Within a calculation of effective masses (r2SCAN on HSE06's structure, without spin-orbit coupling), TlAgSe (Pnma) is found to have a minimum eigenvalue of the hole effective-mass tensor of 0.58 mₑ, a hole effective mass in the heaviest direction of 0.78 mₑ, an energy separation to the next band at the valence band maximum of 0.34 eV, a minimum energy separation to the next conduction band for states near the CBM of 0.26 eV, a smallest energy separation to the next band among states near the valence band maximum of 0.03 eV and a larger of mean me* and mean mh* at the r²SCAN level of 0.64 mₑ.

KMoO3F (No. 11) was studied in HSE06 hybrid DFT, where its ΔEf equals -2.2 eV atom⁻¹.

Within r2SCAN+D4, 3R-MoTe2 (No. 160) is found to have a theoretical Kane energy parameter of the lowest vertical band-to-band transition of 1.42 eV.

Yb2InPb2 (No. 65) was studied in r2SCAN meta-GGA, where its volumetric mass density equals 10.59 g/cm³, its energy relative to competing phases equals 28 meV per atom, its E_coh equals 2.97 eV atom⁻¹ and its DOS at EF equals 0.62 per eV per atom.

Within r2SCAN meta-GGA, CaMgB4 (No. 191) is found to have a volume of 11 Å³ per atom.

AgPO3 (No. 14) was studied in r2SCAN+rVV10, where its volume equals 13 Å³ per atom. In the lab, it shows a volume of 13.24 Å³/atom (293 K, diffraction).

Li2MgPb3 (No. 123) was studied in DFT (PBEsol), where its volume equals 23 Å³ per atom.

CaPoO3 (No. 161) was studied in a calculation of effective masses (r2SCAN on HSE06's structure, without spin-orbit coupling), where its averaged hole mass from the r2SCAN meta-GGA equals 0.39 mₑ, its electron effective mass for density of states calculations equals 4.20 mₑ, its electron effective mass in the lightest direction equals 0.96 mₑ, its maximum directional electron effective mass equals 1.14 mₑ, its energy of the next band above the CBM at the same k-point, relative to the CBM equals 0.16 eV and its valence-band DOS effective mass equals 0.38 mₑ.

TeO2 (No. 43) was studied in r2SCAN+rVV10, where its net spin moment equals 0.0 μ_B/atom.

NbRuSb half-Heusler was studied in Boltzmann equation in r2SCAN, where its BTE-calculated mean phonon thermal conductivity κph at room temperature using the r²SCAN functional equals 23.43 W/(m·K) and its lattice thermal conductivity κL at room temperature with 50 nm grains (r2SCAN) equals 10.2 W/(m·K).

BaGe2 (No. 212) was studied in r2SCAN meta-GGA, where its volumetric mass density equals 5.61 g/cm³, its energy relative to competing phases equals 50 meV per atom and its E_coh equals 3.84 eV atom⁻¹. Experimentally, BaGe2 (orthorhombic BaSi2 type, Pnma) has a density of 5.14 g/cm³.

Within r2SCAN+rVV10, zinc-blende CdSe (No. 216) is found to have a theoretical bandgap of 1.0 eV. Experiment gives CdSe (F-43m) a band gap of 1.7 eV (sphalerite, 300 K, direct).

Within r2SCAN+rVV10, CsNbN2 (No. 227) is found to have a ΔEf of -1.0 eV atom⁻¹.

Y7Ru2Rh4Cl2 (No. 139) was studied in r2SCAN+rVV10, where its net spin moment equals 0.0 μ_B/atom.

sudburyite (PdSb) (No. 194) was studied in r2SCAN meta-GGA, where its α_sol (flat surface) equals 28 %, its −ε1/ε2 at 800 nm equals 0.79, its reflectivity R(λ = 800 nm) equals 73 %, its visible light transmission (VLT) at 10 nm film thickness equals 29 % and its variation of reflectance R with polarisation at 800 nm equals 11 points.

Within r2SCAN with independent particles and HSE06's gap, at long wavelengths, Ba(SCN)2 (No. 15) (gap: HSE06, wavelength: 589, thickness: 500) is found to have an index of refraction n(λ → ∞) at the independent-particle level of 1.89 and a Δn(ω→0) in the IPA of 0.627.

Within r2SCAN meta-GGA, Fe2PtGe (F-43m) is found to have a net spin moment of 1.4 μ_B/atom.

SrBe2N2 (No. 140) was studied in r2SCAN+rVV10, where its volumetric mass density equals 3.78 g/cm³, its energy relative to competing phases equals -121 meV per atom and its E_coh equals 5.13 eV atom⁻¹.

Within r2SCAN meta-GGA, Ca2Cu2I (No. 187) is found to have a ΔEf of -0.6 eV atom⁻¹.

ordered Cs0.25Rb0.25K0.5O (No. 164) was studied in r2SCAN meta-GGA, where its volume equals 21 Å³ per atom.

Within HSE06 hybrid DFT, PbO (No. 225) is found to have a volumetric mass density of 10.49 g/cm³ and an energy relative to competing phases of 298 meV per atom. In the lab, PbO (phase not stated) shows a density of 9.14 g/cm³ (298 K).

Within r2SCAN meta-GGA, Ca3HgC2 (No. 123) is found to have a ΔEf of -0.3 eV atom⁻¹.

ScAu2In (No. 225) was studied in r2SCAN meta-GGA, where its volume equals 19 Å³ per atom. Measurements on ScAu2In (Fm-3m) find a volume of 18.73 Å³/atom (diffraction).

Within r2SCAN meta-GGA, Li3As (No. 194) is found to have a volumetric mass density of 2.49 g/cm³, an energy relative to competing phases of -115 meV per atom and an E_coh of 2.72 eV atom⁻¹. Measurements on Li3As (P63/mmc) find a density of 2.42 g/cm³ (hexagonal, calculated density).

Within HSE06 hybrid DFT, Cs2Ta3ReO12 (No. 160) is found to have a ΔEf of -2.5 eV atom⁻¹.

Within r2SCAN+rVV10, KBa2NH2 (R-3m) is found to have an orientation-averaged dn/dp of 25.22 10⁻³ per GPa, a maximum stress-optic coefficient of 72.66 per TPa, a maximum M2 (longitudinal acoustic mode) of 48.3 10⁻¹⁵ s³/kg and a Brillouin figure (n⁷p²/ρv)_max of 907.2 10⁻⁹ m² s/kg.

Within r2SCAN meta-GGA, CsRuPt3P2 (No. 129) is found to have a volume of 21 Å³ per atom.

Within r2SCAN meta-GGA, Ba2MgSi (P4/mmm) is found to have a volume of 37 Å³ per atom.

MnTlAs (No. 129) was studied in r2SCAN+rVV10, where its volumetric mass density equals 7.83 g/cm³, its energy relative to competing phases equals 14 meV per atom and its E_coh equals 3.25 eV atom⁻¹.

Within DFT (PBEsol), WMo3C4 (P-6m2) is found to have a resistivity ρ at 300 K of 8 μΩ cm.

Within r2SCAN meta-GGA, RbB3O5 (No. 15) is found to have a ΔEf of -2.6 eV atom⁻¹.

Within r2SCAN meta-GGA, Cu2SiS3 (No. 44) is found to have an average sound velocity vm of 3.43 km s⁻¹, a maximum sound velocity over all directions of 6.39 km s⁻¹, a slowest speed of sound in any crystal direction of 2.43 km s⁻¹, a polycrystalline acoustic impedance of 23.6 MRayl and a Cahill minimum thermal conductivity κ_min at room temperature of 0.88 W/(m·K).